Calculated properties

Calculations on TlYTe2 (I4/mcm) with HSE06@PBE yield a theoretical lowest direct bandgap of 1.768 eV.
With DFT (PBEsol), we obtain for PbZnS2 (R-3m) a lowest Γ-point phonon frequency excluding acoustic modes (imaginary reported as negative) of -141.8 cm⁻¹.
Calculations on Mn6Rh6NiGa2 (Fd-3m) with DFT (PBE) yield a formation energy of -0.23 eV/atom.
With GW (G0W0@PBE), we obtain for WMoSe3Te (P3m1) (-2.25% [11-20] uniaxial strain) (remark: doubtful) a theoretical bandgap of 1.02 eV.
Calculations on LiCrTiO4 (lithium chromium titanium oxide) (Imma) (+0.8% (010) biaxial strain) with DFT (PBEsol) yield a first-shell Cr bond distance (max.) of 1.990 angstrom and a (010) out-of-plane strain of -0.466 %.
With GFN1-xTB (tight binding), we obtain for Ti6CN5 (P2/m) ([010]–[100] shear strain: +1.12%) a strain energy of 0.412 meV atom⁻¹ and a shear stress of 1.241 GPa.
With DFT (PBE), we obtain for a sheet of MoSe2 an E_vac − E_CBM of 3.90 eV.
With revPBE+D3, we obtain for Mg3Cd4HgSe8 (Pm) (+2% (010) biaxial strain) a theoretical lowest direct bandgap of 1.035 eV.
With DFT (PBE), we obtain for Pb2ZrTiO6 (I4/m) a cell volume per atom of 13.6 Å³/atom.
Calculations on CaCd2P2 (P-3m1) (+2% (0001) biaxial strain) with PET-OMat-S (machine-learned potential) yield a cell volume per atom of 23.4 Å³/atom. Experimentally, unstrained CaCd2P2 (P-3m1) has a volume of 22.28 Å³/atom (diffraction).
With DFT (PBE), we obtain for MnBr2 (manganous bromide) (C2/m) (external pressure of 0.5 GPa) a maximum spin magnetic moment on a single atom of 4.281 Bohr magnetons. In the lab, MnBr2 (CdI2 type, P-3m1) at ambient pressure shows an ordered moment of 5 μB (for Mn).
Calculations on 2H-LiNbS2 (P63/mmc) with DFT (PBEsol) (remark: without LO-TO splitting) yield a highest-frequency Γ mode without LO–TO splitting of 463 cm⁻¹.
Calculations on Pd4GeSi3 (Pm) with LAK (remark: doubtful: it includes the strain energy of another functional's geometry) yield a formation energy of -0.30 eV/atom.
Calculations on Zn8S7Se (P3m1) with DFT-LDA yield a directionally averaged hole effective mass (harmonic mean) of 0.407 m₀.
Calculations on Ca2ScTe3F (I4mm) (external pressure of 3 GPa) with DFT (PBE) yield a theoretical bandgap of 0.48 eV.
Calculations on ScAl3B2N6 (P3m1) with rev-vdW-DF2 yield a cell volume per atom of 9.6 Å³/atom.
Calculations on alpha-trimagnesium diantimonide with vdW-DF-C09 (remark: doubtful: the gap is so narrow that the bands may be crossed or inverted) yield a theoretical bandgap of 0.11 eV. Experimentally, it has a band gap of 0.82 eV (α, 298 K).
With HSE06@PBE, we obtain for In2AlAsSb2 (Imm2) (external pressure of 1.5 GPa) a theoretical bandgap of 0.70 eV.
With PET-OMat-S (machine-learned potential), we obtain for CoNiSi4 (C2/m) (-2.4% [100] uniaxial strain) a cell volume per atom of 12.8 Å³/atom.
Calculations on InGa5S6 (Cm) with HSE06@PBE yield a theoretical lowest direct bandgap of 2.372 eV.
Calculations on antiperovskite Y3InC (+2.4% (110) biaxial strain) with optB88-vdW yield a lowest Γ-point phonon frequency excluding acoustic modes (imaginary reported as negative) of 82.48 cm⁻¹.
With HSEsol, we obtain for a nanosheet of CaCdCl4 a theoretical lowest direct bandgap of 5.616 eV.
Calculations on TiMoSSe3 (P3m1) with PBE+D3(BJ) yield a cell volume per atom of 19.6 Å³/atom.
With PET-MAD-S 1.6 (machine-learned potential), we obtain for PtZnSeTe (P4/mmm) (+2.4% [110] uniaxial strain) a strain energy of 5.589 meV atom⁻¹ and a uniaxial stress σ (positive in tension) of 3.510 GPa.